At the GGA-PBE level, BeHg3O4 (I-42m, #121) (remark: doubtful) shows a density of states within about 0.2 eV of the Fermi energy of 0.086 states/eV per atom.

At the GGA-PBEsol level, a two-dimensional (2D) nanosheet of WS2 shows an average in-plane Young's modulus of the sheet of 146.9 N/m.

At the rigid-ion Morse (force field) level, cubic perovskite SrTiO3 (uniaxial strain ∥ [001]: +2%) shows a volume per atom of 12.2 Å^3/atom. Measurements on unstrained SrTiO3 (Pm-3m) find a volume of 11.91 Å³/atom (diffraction).

At the MACE-MPA-0 (machine-learned potential) level, CaRu2TiO6 (R32, #155) shows a lowest ω_opt(Γ) (< 0 if imaginary) of -299.6 cm^-1.

At the DFT-LDA level, Ta2O5 (Cmmm, #65) shows a first-shell O bond distance (max.) of 2.179 Å.

At the HSE level, hexagonal WSi2 (under biaxial strain of -3% in the (0001) plane) shows a calculated E_g (direct) of 1.149 eV.

According to LDA+SOC, TaWTe4 (P-6m2, #187) has a density of states within about 0.2 eV of the Fermi energy of 0.515 states/eV per atom.

At the r²SCAN level, Fe3Co3Mn2 (Pmmm, #47) (in the Fe3Co3Pt2 lattice) shows a net magnetic moment μ of 2.63 Bohr magnetons per atom.